{"formula": "SbSe2F6", "sg": "P-1", "xc": "r2SCAN+D4", "ΔEf [eV atom⁻¹]": -1.95}
{"formula": "TlMoF4", "sg": "C2/c", "xc": "r2SCAN+U", "density [g/cm3]": 6.32, "signed distance to the hull of all other phases (positive above) [meV per atom]": -13}
{"formula": "LiV2O5", "sg": "Pnma", "xc": "r2SCAN+U", "average volume per atom [Å³/atom]": 11.6, "experiment": "volume 11.66 Å³/atom (diffraction)"}
{"formula": "LiBiS₂", "sg": "R3̄m", "xc": "DFT-PBE", "magnetic moment [μB/atom]": 0.00}
{"formula": "SrSi₂S₅", "sg": "I4̄2d", "xc": "DFT-r2SCAN", "average volume per atom [Å³/atom]": 23.8}
{"formula": "CsCaBi", "sg": "P4/nmm", "xc": "r2SCAN with spin-orbit coupling", "r2SCAN spin splitting at the valence band maximum [meV]": 0.000, "αR (VBM, r2SCAN) [eV Å]": 0.00, "r²SCAN spin-splitting energy ΔE at the CBM [meV]": 0.000, "Rashba parameter at the conduction band minimum (r2SCAN) [eV Å]": 0.00, "valence-band-edge valley splitting calculated with r²SCAN [meV]": 0.000}
{"formula": "ottemannite Sn2S3", "sg": "Pnma", "xc": "DFT-HSE06", "calculated energy band gap [eV]": 1.24, "experiment": "band gap 1.09 eV"}
{"formula": "Fe₃ScO₆", "sg": "Pna2₁", "xc": "DFT-r2SCAN", "density [g/cm3]": 4.65, "cohesive energy [eV atom⁻¹]": 5.68}
{"formula": "Zr₅BSb₃", "sg": "P6₃/mcm", "xc": "DFT-r2SCAN", "density [g/cm3]": 7.64, "signed distance to the hull of all other phases (positive above) [meV per atom]": -13, "cohesive energy [eV atom⁻¹]": 5.59, "DOS at the Fermi level [per eV per atom]": 0.31}
{"formula": "CsIO₄", "sg": "I4₁/a", "xc": "r2SCAN+rVV10", "density [g/cm3]": 4.31, "signed distance to the hull of all other phases (positive above) [meV per atom]": 118, "cohesive energy [eV atom⁻¹]": 3.07, "experiment": "CsIO4 (Pnma): density 4.26 g/cm³"}
{"formula": "Mg2VO3", "sg": "P-3m1", "xc": "DFT-r2SCAN", "ΔEf [eV atom⁻¹]": -2.73}
{"formula": "Ni₄Mn₅F₁₈", "sg": "P321", "xc": "r2SCAN+U", "largest local moment [μ_B]": 4.26, "saturation magnetic polarisation Js [T]": 0.04, "ferromagnetic stabilization energy relative to the lowest competing magnetic order [meV per magnetic atom]": -24}
{"formula": "AgNiF₃", "sg": "Imm2", "xc": "r2SCAN+U", "density [g/cm3]": 5.89, "signed distance to the hull of all other phases (positive above) [meV per atom]": 9}
{"formula": "ε-TiO", "xc": "DFT-PBE", "bulk modulus [GPa]": 215}
{"formula": "RuIn₃", "sg": "P4₂/mnm", "xc": "DFT-PBE", "density [g/cm3]": 8.00, "signed distance to the hull of all other phases (positive above) [meV per atom]": -141, "cohesive energy [eV atom⁻¹]": 3.57}
{"formula": "LiBO₂", "sg": "Aem2", "xc": "DD-r2SCANH", "excess of the smallest direct bandgap over the fundamental bandgap at the DD-r2SCANH level [eV]": 0.00}